- ordered Cd0.25Mg0.75O (space group R-3m): r2SCAN meta-GGA calculated minimum direct band gap 3.055 eV
- InGa3N4 (space group Amm2): BLYP calculated minimum direct band gap 0.894 eV [observed: In0.25Ga0.75N (alloy, wurtzite, P63mc): band gap = 2.71 eV (film, spectroscopic ellipsometry)]